Computed values

DFT-r2SCAN run on HfZrSe4 in P2_1/m finished: average volume per atom = 23.4 Å3/atom
optB88-vdW run on ZrMoS4 in Cm finished: average volume per atom = 20.1 Å3/atom
GFN1-xTB (tight binding) run on 2H-WS2 in P63/mmc, +3% biaxial strain in the (0001) plane finished: average volume per atom = 17.9 Å3/atom; vs lab value: unstrained WS2 (P63/mmc): volume 17.68 Å³/atom (diffraction)
PET-OMat-S+D3(BJ) (machine-learned potential) run on ZrSn4S10 in P-3m1, +1.6% biaxial strain in the (0001) plane finished: average volume per atom = 22.8 Å3/atom
SevenNet-l3i5 (machine-learned potential) run on Al3BSb2As2 in Pmm2 finished: average volume per atom = 24.2 Å3/atom
DFT-PBE run on Li4Zn4AsP3 in P-43m finished: average volume per atom = 16.3 Å3/atom
DFT-PBE run on K in Im-3m finished: average volume per atom = 75.8 Å3/atom; vs lab value: volume 71.77 Å³/atom (66 K, diffraction)
DFT-PBE run on cubic BN finished: average volume per atom = 6.0 Å3/atom; vs lab value: volume 5.91 Å³/atom (diffraction)
PET-OMat-S (machine-learned potential) run on Ta5MoC3N3 in P3m1, -2% uniaxial strain along [11-20] finished: average volume per atom = 10.7 Å3/atom
PET-OMAD-S (machine-learned potential) run on B19 WIr finished: average volume per atom = 14.7 Å3/atom; vs lab value: volume 14.78 Å³/atom (diffraction)
PET-MAD-S 1.6+D3(BJ) (machine-learned potential) run on Al3As2Sb in Imm2, +0.8% uniaxial strain along [100] finished: average volume per atom = 24.7 Å3/atom
vdW-DF-cx run on Pt3NiGe2Si2 in Pm finished: average volume per atom = 15.2 Å3/atom